Computed values

MgAl (space group Fd-3m), (001) surface, 4.2 Å film by PBEsol → γ_surf 1.0 J m⁻²
orthorhombic germanium monosulfide, freestanding sheet, N = 3 layers by rVV10 → cleaving energy 0.6 J m⁻²
ordered GaTe₀.₂₅Se₀.₇₅ (space group P3m1, No. 156), S_Se center (site 2 of 3), 1-in-12 replacement by PBE+D3(BJ) → unit-cell edge length a 3.842 Å, cell length c 16.18 Å, ⟨d⟩ from the doped site to its 3 NNs 2.397 Å, relative change in volume per atom -0.699 %
ordered Ga₀.₅Al₀.₅N (space group P3m1, No. 156), (112̄0)-oriented surface, 9.5 Å thin film by PBE → average nearest-neighbour interatomic distance 1.876 Å, z_max − z_min of the slab's atomic positions 8.054 Å, min. internuclear distance 1.803 Å
WMo2S6 (space group Cm), sheet, 1 layer by PET-OMat-S (machine-learned potential) (remark: doubtful: it includes the strain energy of another functional's geometry) → E_f -0.9 eV per atom
L10 AuCu (space group P4/mmm, No. 123), (110)-oriented surface, 4.0 Å thin film by PBE → average DOS within approximately ±0.2 eV of the Fermi level 0.336 states/eV per atom
ordered W₀.₂₅Mo₀.₇₅Se₂ (space group P6̄m2, No. 187), Se_Mo⁰ center (site 2 of 2), 36-atom supercell, elemental reference states by MACE-MPA-0 (machine-learned potential) (remark: doubtful: it includes the strain energy of another functional's geometry) → formation energy E_f 4.5 eV
ordered PbS₀.₅Se₀.₅ (space group R3̄m, No. 166) by r2SCAN → calculated widest band gap in the vicinity of the Fermi level 0.682 eV, calculated E_gap (HOMO-LUMO) 0.682 eV; vs experiment: PbS0.5Se0.5 (alloy, Fm-3m): band gap 0.33 eV (300 K)